Computed values

Calculations on Ga2NAs (P3m1, No. 156) (-1% biaxial strain parallel to (10-10)) with PET-OMAD-S (machine-learned potential) yield a V/N of 16.5 Å3/atom.

Calculations on RuHfSi (F-43m, No. 216) (P = 16 GPa) with MACE-MPA-0 (machine-learned potential) yield a V/N of 16.8 Å3/atom.

With rev-vdW-DF2, we obtain for TaWSTe3 (P3m1, No. 156) a V/N of 24.0 Å3/atom.

With r2SCAN, we obtain for half-Heusler TaFeSb (F-43m) a V/N of 17.3 Å3/atom.

With LDA, we obtain for SnSi3 (P-4m2, No. 115) (+1.5% biaxial strain parallel to (001)) a V/N of 23.1 Å3/atom.

Calculations on Ge4S5Se3 (P3m1, No. 156) with PBE+D3(BJ) yield a V/N of 20.4 Å3/atom.

Calculations on In2Bi (P6/mmm) with PBE yield a V/N of 29.9 Å3/atom.

Experimentally, CuSe (P63/mmc) has a volume of 19.31 Å³/atom (diffraction). Calculations on CuSe (F-43m, No. 216) with PBE+D3(BJ) yield a V/N of 19.8 Å3/atom.